{"formula": "CsPb5ScO12", "sg": "C2/m, monoclinic", "xc": "r²SCAN+rVV10", "D_calc [g/cm³]": 7.65, "decomposition energy ΔEd (compound minus competing phases) [meV per atom]": 6, "crystal binding energy relative to isolated atoms [eV per atom]": 4.36}
{"formula": "NaPb2BiSe4", "sg": "C2/m, monoclinic", "case": "neutral Pb vacancy (VPb), Pb-rich", "xc": "r²SCAN+rVV10", "defect formation energy [eV]": 2.5}
{"formula": "CdBe2Se3", "sg": "Fdd2", "case": "(100) surface", "xc": "r²SCAN", "surface energy γ [J m⁻²]": 0.4}
{"formula": "Sm2LuAu3Sb4", "sg": "I-42d", "xc": "r²SCAN", "volume per atom [Å³/atom]": 25}
{"formula": "AgBi2O2(PO4)", "sg": "P21", "case": "(20-1) surface", "xc": "r²SCAN+rVV10", "surface energy γ [J m⁻²]": 0.6}
{"formula": "Mg4B6O13", "sg": "I-43m, cubic", "xc": "HSEsol", "calculated band gap [eV]": 6.7}
{"formula": "CaSn2O5", "sg": "Cmcm, orthorhombic", "xc": "HSE", "net magnetization [μB per atom]": 0.0}
{"formula": "sillenite Bi12SiO20", "xc": "r²SCAN", "bulk modulus B0 [GPa]": 63, "measured": "bulk modulus 63 GPa (powder, synchrotron X-ray diffraction under pressure)"}
{"formula": "LiCaLaWO6", "sg": "P-1", "case": "(10-1) surface", "xc": "r²SCAN", "surface energy γ [J m⁻²]": 0.9}
{"formula": "NiPt2Cu", "sg": "R-3m, rhombohedral", "xc": "r²SCAN", "volume per atom [Å³/atom]": 14}
{"formula": "Zn6In5GaAs6Te6", "sg": "Pm, monoclinic", "xc": "r²SCAN+rVV10", "Eb (hydrogenic donor) [meV]": 5.5, "effective donor Bohr radius aD [Å]": 104.0, "static permittivity εs in the screened Coulomb potential of a point charge": 12.7}
{"formula": "Ti6ON", "sg": "P-31c, trigonal", "case": "(11-22) face", "xc": "r²SCAN", "surface energy γ [J m⁻²]": 2.0}
{"formula": "Ni8CrNb15O48", "sg": "P1, triclinic", "xc": "r²SCAN+U", "D_calc [g/cm³]": 5.50, "decomposition energy ΔEd (compound minus competing phases) [meV per atom]": 23}
{"formula": "Ba11Ca7B12N24", "sg": "C2/m, monoclinic", "xc": "HSE", "calculated direct band gap [eV]": 3.31, "calculated band-gap energy (incl. SOC) [eV]": 3.28}
{"formula": "ScW3N6", "sg": "C2/m, monoclinic", "case": "no spin", "xc": "r²SCAN", "E_form [eV per atom]": -0.7}
{"formula": "Lu6Y6Ni2CuGa3Ge6", "sg": "P21/m", "xc": "r²SCAN", "D_calc [g/cm³]": 7.63, "decomposition energy ΔEd (compound minus competing phases) [meV per atom]": 81, "crystal binding energy relative to isolated atoms [eV per atom]": 4.74, "Fermi-level density of states [per eV per atom]": 0.54}